Calculated properties

When MnFe2Al3 (space group Cmmm) (at 8 GPa) is calculated with GGA-PBEsol, the net magnetic moment is 0.51 μB per atom. In experiments on unstrained Ni0.2Mn0.8Al (alloy, Pm-3m), the saturation moment per atom is 0.62 μB (4 K, vibrating sample magnetometry). We ran v2-sregTM on Mn4NiAl5 (space group P4/mmm, tetragonal) (+2% (100) biaxial strain) and found that its net magnetic moment is 1.00 μB per atom. We ran GGA-PBEsol on Cr3Fe (space group Cmcm, orthorhombic) (-1.6% (001) biaxial strain) and found that its net magnetic moment is 0.41 μB per atom. We ran PBEsol+SOC on SrCaCo8Sn4 (space group I422, tetragonal) and found that its net magnetic moment is 0.75 μB per atom. We ran GAM on HfFe4Zr (space group F-43m, cubic) (+2% [001] uniaxial strain, lateral dimensions fixed) and found that its net magnetic moment is 1.23 μB per atom. We ran r²SCAN on Fe3Co2Pt6Ni (space group Amm2, orthorhombic) and found that its net magnetic moment is 1.39 μB per atom. When FeZn12 (space group Im-3, cubic) is calculated with HSE, the net magnetic moment is 0.22 μB per atom. We ran SCAN+rVV10 on AuCuFe2O4 (space group P-6m2, hexagonal) (-2.4% (0001) biaxial strain) and found that its net magnetic moment is 1.21 μB per atom.